[PBEsol] Al4As3Sb (space group Amm2), in the Ga4As3Sb lattice: bulk modulus = 70 GPa
[PBE] LuAu3Al7 (space group R-3c), +1% uniaxial deformation along [11-20], cell otherwise fixed: DOS near E_F (about ±0.4 eV) = 0.200 states/eV per atom, elastic strain energy = 0.920 meV/atom, uniaxial stress σ (positive in tension) = 1.598 GPa
[r2SCAN] RuNiGe4 (space group R-3m) (remark: doubtful: it includes the strain energy of another functional's geometry): E_f = -0.08 eV per atom
[r2SCAN] ThGa (space group Pm-3m): DOS near E_F (about ±0.2 eV) = 1.260 states/eV per atom, mean carrier speed at the Fermi energy = 4.448 10⁵ m/s, energy relative to the Pnma phase = 224.0 meV/atom
[PBEsol] PbGe2C (space group R3m): a = 3.868 Å, c lattice constant = 19.11 Å, density = 7.332 g/cm3, average nearest-neighbour interatomic distance = 2.179 Å, shortest C nearest-neighbour distance = 1.971 Å, maximum first-shell C–neighbour separation r_max = 1.971 Å
[MACE-MPA-0 (machine-learned potential)] MgGeSn2N4 (space group C2), sheared by +1.5% between the [001] and [010] axes: elastic strain energy = 0.297 meV/atom, tangential stress = 0.418 GPa
[rev-vdW-DF2] AlHfGeN (space group P-6m2), at 1.5 GPa: computed electronic band gap = 0.00 eV
[MACE-MPA-0 (machine-learned potential)] HgMnF4 (space group P-43m): V/N = 19.4 Å3/atom
[PBE] Sc2In2AlN5 (space group R3m), +1.2% biaxial strain parallel to (0001): V/N = 11.8 Å3/atom
[SCAN] La2YLuO6 (space group P3m1) (remark: doubtful): hole effective mass (harmonic mean over directions) = 1.293 mₑ
[PET-OMat-S (machine-learned potential)] CoNiSn4 (space group R-3m): bulk modulus = 84 GPa
[PBEsol] Sr2ZrTiO6 (space group P4/mcc): total energy with respect to the I4/m-ordered phase = 13.82 meV/atom
[PBE+D3(BJ)] SnGeSe4 (space group P-1): total energy with respect to the C2/m-ordered phase = 0.213 meV/atom
[AM05] TiNiCuCd (space group P4mm), in the TiNiCuZn lattice: DOS near E_F (about ±0.2 eV) = 0.492 states/eV per atom, mean carrier speed at the Fermi energy = 3.771 10⁵ m/s
[PBEsol] TiSe2, sheet, -2% biaxial strain in its plane: electron work function = 5.30 eV
[PBE] W3MoO12 (space group P4), -2% biaxial strain parallel to (001): a = 5.185 Å, density = 6.306 g/cm3, average nearest-neighbour interatomic distance = 1.817 Å, maximum first-shell W–neighbour separation r_max = 1.904 Å
[PBE+D3(BJ)] IrPtO4 (space group P-3m1), -0.8% biaxial strain parallel to (0001): V/N = 11.9 Å3/atom
[rigid-ion Morse (force field)] cubic SrTiO3 (space group Pm-3m): energy relative to the P4mm phase = 0.00 meV/atom
[PBE] HfSnPt2S8 (space group C2/m): avg. NN distance at the Hf site (6 neighbors) = 2.562 Å
[PBE] Mn3Co3AsP2 (space group P-62m): E_f = -0.48 eV per atom
[PBEsol] CoPt2NiAl4 (space group Amm2), +4.5% (001) biaxial strain, out-of-plane dimension fixed: average nearest-neighbour interatomic distance = 2.539 Å, shortest Al nearest-neighbour distance = 2.509 Å, maximum first-shell Al–neighbour separation r_max = 3.200 Å
[r2SCAN] MoS2, 2D sheet, +2.4% in-plane biaxial strain (remark: without LO-TO splitting): maximum zone-center phonon frequency (no LO-TO splitting) = 455 cm⁻¹
[GLLB-SC] Bi2ScSbSe2Te4, 2D sheet, +3% in-plane biaxial strain: average electron effective mass = 0.20 mₑ
[PET-OMat-S (machine-learned potential)] Ge2SbGaTe5 (space group P3m1), 30% unlike-species pairs, P3m1 ordering (remark: doubtful: it includes the strain energy of another functional's geometry): energy relative to the P3m1 ordering with 20% unlike pairs = -3.975 meV/atom
[LDA] In2Ga3P5 (space group R3m): V/N = 21.8 Å3/atom
[r2SCAN] MoSeTe, sheet (remark: doubtful): ionization potential = 5.70 eV
[PBE] H2PbCr2As2O10 (space group C2/m): density = 5.151 g/cm3, average nearest-neighbour interatomic distance = 1.632 Å, a = 9.182 Å, cell length b = 6.206 Å, c lattice constant = 7.697 Å, conventional unit cell angle β = 113.7 °
[PBEsol] ZrHfO4 (space group I-4m2), +3% (001) biaxial strain, out-of-plane dimension fixed: ε_s = 18.9; vs experimental value: Hf0.5Zr0.5O2 (alloy, Pca21): static permittivity = 33.66 (at 100 kHz, 12 nm ALD ferroelectric film between TiN electrodes, annealed at 500 °C, from butterfly-shaped voltage sweep, capacitance-voltage)
[LDA] ScGaN2 (space group R-3m), in the ScInN2 lattice (remark: without LO-TO splitting): maximum zone-center phonon frequency (no LO-TO splitting) = 542 cm⁻¹
[PW91] NaO4I (space group I41/a): lowest ω_opt(Γ) (< 0 if imaginary) = 79.70 cm⁻¹
[PBE] δ-NiIn (space group Pm-3m): E_f = -0.10 eV per atom; vs experimental value: NiIn (P6/mmm): formation enthalpy = -47.3 kJ/mol (at 298 K)
[MACE-MPA-0 (machine-learned potential)] HfTiN2 (space group P3m1), [1-100] axis strained uniaxially by -0.5%: V/N = 10.6 Å3/atom